HAlO2 (Pmn2_1); HSE06@PBE; calculated E_g^dir 7.979 eV
PbGePBr (Pmn2_1); HSE06@PBE; calculated E_g^dir 1.462 eV
Mg4SnSiO8 (F-43m), -2.4% biaxial strain in the (001) plane; HSE06@PBE; calculated E_g^dir 5.114 eV
orthorhombic GeSe, [001] axis strained uniaxially by -4.5%; GW (G0W0 from PBEsol); calculated E_g^dir 0.903 eV [measured: unstrained GeSe (Pnma): smallest direct gap 1.15 eV (single crystal, room-temperature absorption)]
MgZnSiO4 (I2_12_12_1), [010] axis strained uniaxially by +1.5%; HSE06@PBE; calculated E_g^dir 5.377 eV
InScAl4N6 (P3m1); HSE06; calculated E_g^dir 2.799 eV
GeSi3 (P3m1), +3% biaxial strain parallel to (0001); HSE06@PBE; calculated E_g^dir 0.636 eV
Cs2NaBiI6 (Fm-3m), +1.5% biaxial strain in the (111) plane; HSE06@PBE; calculated E_g^dir 3.153 eV
MgCd3Te4 (P3m1), +3% uniaxial strain along [11-20], other dimensions held; PBE; calculated E_g^dir 0.811 eV
CLYC (Cs2LiYCl6); HSE06@PBE; calculated E_g^dir 6.557 eV [measured: band gap 7.5 eV (estimate from optical spectroscopy)]
MgZn3O4 (Cc), -3% equibiaxial strain in (001), other strain components zero; HSE06@PBE; calculated E_g^dir 3.313 eV [measured: Mg0.25Zn0.75O (alloy, wurtzite, P63mc): band gap 3.8 eV (film, 300 K, optical absorption)]
β-Si3N4 (P63/m); HSE06; calculated E_g^dir 5.958 eV [measured: Si3N4 (γ, spinel, Fd-3m): band gap 5.05 eV (direct)]
In3ScO6 (R3); HSE03; calculated E_g^dir 3.359 eV
rhombohedral KAsF6 (R-3), [11-20] axis strained uniaxially by +1.5%; HSE06@PBE; calculated E_g^dir 7.263 eV
cubic TiS2 (Fd-3m); HSEsol; calculated E_g^dir 0.186 eV
GaPN2O (Cm), +3% biaxial strain parallel to (001); PBEsol; calculated E_g^dir 2.823 eV
SnPb2S3 (I4/mmm), [001] axis strained uniaxially by -1.5%; AM05+SOC; calculated E_g^dir 0.275 eV
SrCaO2 (R-3m), at p = 4 GPa; HSE06@PBE; calculated E_g^dir 5.431 eV
MgPbCl2Br2 (Cm), using the MgCdCl2Br2 cell parameters; HSE06@PBE; calculated E_g^dir 4.308 eV
SnPSe3 (P21/c); LDA; calculated E_g^dir 1.217 eV [measured: band gap 1.73 eV (single crystal)]
La2YAl3O9 (Cmmm), +3% biaxial strain parallel to (001); RPBE; calculated E_g^dir 3.188 eV
InGa2AlO6 (R3), -1.5% biaxial strain in the (0001) plane; GW (G0W0 from PBE); calculated E_g^dir 4.370 eV
HfZrSSe3 (P3m1); GW (G0W0 from PBE); calculated E_g^dir 1.672 eV
tetragonal Ruddlesden-Popper Sr3Hf2O7 (I4/mmm); HSE06; calculated E_g^dir 5.504 eV
wurtzite GaP (P63mc); GW (G0W0 from PBE); calculated E_g^dir 2.036 eV [measured: GaP (wurtzite, P63mc): band gap 2.13 eV (nanostructure, 4 K)]
Mg2SiO4 (P-3m1), initial symmetry C2/m; PBE+D4; calculated E_g^dir 4.689 eV [measured: Mg2SiO4 (forsterite, Pnma): optical gap 7.5 eV (single crystal, onset of absorption, possibly excitonic, band gap may be higher, optical transmission)]
HfSnSi2O8 (Pm), +3% biaxial strain parallel to (001); HSE06@PBE; calculated E_g^dir 4.172 eV
HfTi3O8 (C222); HSEsol; calculated E_g^dir 3.680 eV
KCu2BN2 (I4/mmm); PBEsol; calculated E_g^dir 0.789 eV
KBiZr2O6 (I-42m); r2SCAN+rVV10; calculated E_g^dir 2.865 eV
antifluorite K2O; HSE06@PBE; calculated E_g^dir 3.776 eV
Pb2Zn2S3Se (P3m1); HSE06@PBE; calculated E_g^dir 1.912 eV